compound	symmetry	system	theory	computed energy gap [eV]	expt.
C4H8N2O2Se	P-1	+1% biaxial strain in the (010) plane, other dimensions held	DD-r²SCANH	4.95	-
AgCuO2	#14	-	WC	0.00	-
6H-ZnS	P63mc	+3% uniaxial strain along [11-20]	MN12-SX	3.01	unstrained ZnS (6H, P63mc): band gap 3.84 eV
Cd3ZnS2Te2	R3m	-0.5% biaxial strain in the (0001) plane	DFT-HSE06	0.93	-
Nb2WMoO8	#65	-	r²SCAN+D3(BJ)	0.00	-
AgBGe4N4	#215	-	DFT-PBEsol	1.12	-
LaTiO3	#74	cell parameters taken from LaGaO3	DFT-PBEsol	0.00	unstrained LaTiO3 (perovskite): band gap 0.2 eV (Mott insulator)
Fe6SnSi	#123	-	DFT-r2SCAN	0.00	-
PtS2	R-3m	at 2 GPa	DD-r²SCANH	1.71	PtS2 (P-3m1) at ambient pressure: band gap 0.95 eV
Rb2LaSbTe3S	#6	-	r²SCANh	2.02	-
La2ScInO6	P21/c	-	r²SCANh	5.19	-
Mn2CoAl	#216	ε_biax = -1.5% in the (110) plane	DFT-HSE06	0.00	-
PbMgSn3Se2Te3	#38	-	r²SCAN50	2.36	-
NbAl8	#139	-	LDA (VWN)	0.00	-
NiCrSb2	P63/mmc	on the lattice of NiWSb2	SCAN	0.00	-
Ca2HfTiO6	#87	uniaxial ε_[100] = +2.4%, ε⊥ = 0	DFT-r2SCAN	3.32	-
VPt4Si5	#156	ε_biax = +0.8% in the (0001) plane	DFT-HSE06	0.00	-
HgCd3Zn4Te8	#160	+2.4% shear, axes [0001] and [1-100]	AK13	1.40	-
K6AsBi	#187	ε_biax = -0.5% in the (10-10) plane	DFT-HSE06	0.52	-
ScVTa2O8	#3	ε_biax = +3% in the (001) plane	HSEsol	2.79	-
Ca2Ni6SiC	#166	-	BLYP	0.00	-
RbLiCrO4	P31c	-	RS-DDH	6.18	-
IF5	#36	under 1 GPa	evGW0@PBEsol	8.90	-
β-quartz SiO2	-	-	GW (G₀W₀@PBE)	8.71	SiO2 (phase not stated): band gap 9.0 eV (indirect)
AuHO	#2	-	HSE06+D3(BJ)	0.00	-
tetragonal YOF	P4/nmm	on the lattice of PuOF	PBEsol+SOC	4.72	unstrained YOF (R-3m): band gap 7.2 eV (powder)
CdO	P3m1	-	AK13	1.02	CdO (phase not stated): optical gap 2.1 eV (table mostly from optical gaps)
KAg2SbCl6	#146	-	M06-HF	8.93	-
AuAg2S2	C2/m	-	DFT (LDA)	0.00	-
CrNi4	#87	-	DFT-PBEsol	0.00	-
NiPtPdCu	#216	-	TASK	0.00	-
MgIr2Si2	#59	-	rev-vdW-DF2	0.00	-